DFT results

Formula & Symmetry & Case & Theory & Remark & Result & expt. \\
\hline
MgCaPH & P6$_{3}$mc & - & DFT-HSE06 & - & calculated direct band gap 3.269 eV & - \\
C$_{4}$H$_{8}$N$_{2}$S$_{2}$ & C2/c & - & evGW0@PBEsol & - & calculated direct band gap 6.352 eV & - \\
TiSn$_{4}$S$_{4}$Se$_{6}$ & P3m1 & - & DFT-r2SCAN & - & calculated direct band gap 0.610 eV & - \\
As2SeTe2 & R-3m & on the lattice of Sc2SeTe2 & r²SCAN+rVV10 & - & calculated direct band gap 0.672 eV & - \\
Ge$_{2}$ZnO$_{2}$Cl$_{2}$ & C2/m & - & r²SCAN+rVV10 & - & calculated direct band gap 2.875 eV & - \\
PtSnTiS$_{6}$ & R3 & - & r²SCAN+D3(BJ) & - & calculated direct band gap 1.069 eV & - \\
lanthanum(III) fluoride (LaF$_{3}$) & P6$_{3}$/mmc & -1% uniaxial deformation along [0001] & DFT-HSE06 & - & calculated direct band gap 9.655 eV; median energy of optical transitions 15.03 eV & unstrained LaF3 (P-3c1): band gap 10.0 eV (approximate value) \\
antimony(V) chloride (SbCl$_{5}$) & P2$_{1}$/c & - & r²SCAN+D4 & - & calculated direct band gap 2.080 eV & - \\
HfBr$_{2}$I$_{2}$ & Cmmm & - & vdW-DF-cx & - & calculated direct band gap 1.034 eV & - \\
BaLaO$_{2}$Br & I4mm & using the LaPbO$_{2}$Br cell parameters & DFT-r2SCAN & - & calculated direct band gap 4.199 eV & - \\
alpha-perfluoromethane & C2/c & - & DD-RSH-CAM & - & calculated direct band gap 18.03 eV & - \\
C13H6S12 & P-1 & at 0.5 GPa & HSE06+D3 & - & calculated direct band gap 2.025 eV; hole effective mass (harmonic mean over directions) 1.152 mₑ & - \\
Ag$_{2}$CeK$_{2}$S$_{4}$ & C2/m & -3% uniaxial deformation along [001] & DFT-HSE06 & doubtful: the pseudopotential, basis or grid may have caused an error & calculated direct band gap 1.643 eV & - \\
NbPbSrNaO$_{6}$ & F$\bar{4}$3m & - & DFT-HSE06 & - & calculated direct band gap 3.509 eV & - \\
Pt$_{3}$SnS$_{8}$ & C2/m & +1.2% isotropic strain within the (100) plane & PBE0 & - & calculated direct band gap 2.388 eV & - \\
Zn2Sb2O7 & C2/m & +1.2% uniaxial strain along [001] & r²SCAN50 & - & calculated direct band gap 6.926 eV & - \\
In$_{2}$LuYO$_{6}$ & P$\bar{3}$m1 & - & r²SCAN+rVV10 & - & calculated direct band gap 2.537 eV & - \\
CdSiN$_{2}$ & I$\bar{4}$2d & +2.4% biaxial strain parallel to (001), zero out-of-plane strain & DFT-HSE06 & - & calculated direct band gap 3.350 eV; elastic strain energy 17.25 meV per atom; average in-plane normal stress (+ tensile, − compressive) 9.484 GPa & - \\
ordered Ir$_{2}$Te$_{1.25}$S$_{1.75}$ & P1 & +2.4% isotropic strain within the (001) plane & LAK & - & calculated direct band gap 0.177 eV & - \\
wurtzite-kesterite CZSiS & - & - & revPBE0 & - & calculated direct band gap 3.858 eV & Cu2ZnSiS4 (wurtz-stannite, Pmn21): smallest direct gap 3.32 eV (300 K) \\
SnZnCdO$_{4}$ & Pmma & -2% uniaxial deformation along [001] & optB88-vdW & - & calculated direct band gap 0.630 eV & - \\
Ca2TiGeO6 & I4/m & - & r²SCANh & - & calculated direct band gap 4.381 eV; median energy of optical transitions 9.234 eV & - \\
Cd2SnSe3S & Cm & - & B3PW91 & - & calculated direct band gap 2.433 eV & - \\
C$_{18}$H$_{4}$Cl$_{4}$As$_{4}$S$_{4}$ & P$\bar{1}$ & - & HSE06+D3(BJ) & - & calculated direct band gap 1.562 eV & - \\
GaAl$_{5}$N$_{5}$As & P1 & +1.2% isotropic strain within the (001) plane & DD-PBE0 & - & calculated direct band gap 2.114 eV & - \\
Sn$_{3}$Hg$_{2}$Pb$_{3}$S$_{8}$ & Cm & - & DFT-HSE06 & - & calculated direct band gap 0.640 eV & - \\
Ga3Se2S & P3m1 & -1.5% biaxial strain in the (0001) plane & DD-RSH-CAM & - & calculated direct band gap 2.619 eV & - \\
ordered Sc$_{0.6}$In$_{0.4}$N & Immm & - & HSEsol & - & calculated direct band gap 2.104 eV & - \\
ordered Mg$_{0.5}$Zn$_{0.5}$O & Pm & - & HSE06@PBE & - & calculated direct band gap 3.775 eV & Mg0.5Zn0.5O (alloy, P63mc): band gap 4.5 eV (film) \\
AsS2 & P21 & - & r²SCAN+D3(BJ) & - & calculated direct band gap 1.464 eV & - \\
HgAg$_{2}$SiS$_{4}$ & Pmn2$_{1}$ & -4.5% isotropic strain within the (001) plane & evGW0@r²SCAN & - & calculated direct band gap 1.589 eV; median energy of optical transitions 6.455 eV & - \\
ordered PbS$_{0.25}$Te$_{0.75}$ & P4/mmm & +2% uniaxial deformation along [001] & DFT-PBEsol & doubtful: the gap is so narrow that the bands may be crossed or inverted & calculated direct band gap 0.073 eV & - \\